Calculated properties

crystal & symmetry & system & functional & volume per atom [Å³ per atom] & lab value \\
\hline
TiNiSi4 & F222 & - & DFT-r2SCAN & 13 & - \\
LuB12 & Fm-3m & - & PET-OMat-S (machine-learned potential) & 8 & - \\
Rb2Na3Br5 & C2/m & +1% uniaxial strain along [001] & PET-OMat-S+D3(BJ) (machine-learned potential) & 32 & - \\
Au6InO8 & Fm-3m & - & DFT-r2SCAN & 17 & - \\
Sr2Au2PAs & P-6m2 & +1.2% uniaxial strain along [11-20] & DFT-PBEsol & 23 & - \\
Zn2Cd3S3Te2 & R3m & - & PET-OMAD-S (machine-learned potential) & 26 & - \\
Fr2HfH6 & P-3m1 & - & DFT-r2SCAN & 21 & - \\
Fe4Pd3Pt2 & Imm2 & - & EAM (force field) & 13 & - \\
MgAs2O6 & P-421m & - & DFT-r2SCAN & 10 & - \\
chalcopyrite ZnSnN2 & - & - & MACE-MPA-0 (machine-learned potential) & 14 & - \\
BiO2 & I41/amd & - & TPSS & 18 & BiO2 (P21/m): volume = 23.80 Å³/atom (298 K, diffraction) \\
CuGa4AlTe8 & P-42m & -1.5% uniaxial strain along [001] & DFT-PBEsol & 29 & - \\
NaP3O8 & C2/m & - & TPSS & 12 & - \\
CBrN & Pmmn & -0.8% biaxial strain in the (010) plane & HSE06+D3 & 24 & - \\
GaAl3P2Sb2 & Amm2 & -1% uniaxial strain along [001] & DFT-PBEsol & 24 & - \\
Al8PAs3Sb4 & C2 & -1.5% uniaxial strain along [010] & DFT-r2SCAN & 25 & - \\
Y7Ni2TeSe & Imm2 & +1% uniaxial strain along [001] & MACE-MPA-0 (machine-learned potential) & 26 & - \\
CaCo3SiGe3O12 & R-3 & - & DFT-r2SCAN & 9 & - \\
CaCoGe & P4/nmm & at 6 GPa & DFT-HSE06 & 17 & - \\
CuCr2SnO6 & R3 & - & DFT-PBEsol & 10 & - \\
La2Zn5Sn3 & P-4m2 & - & DFT (LDA) & 21 & - \\
Hg3Zn5S6Te2 & P3m1 & - & DFT-HSE06 & 24 & - \\
Cs2RbNbOF5 & I4mm & -1% biaxial strain in the (100) plane & DFT-PBEsol & 20 & - \\
CoPt2Ni5 & I4/mmm & - & DFT-r2SCAN & 12 & - \\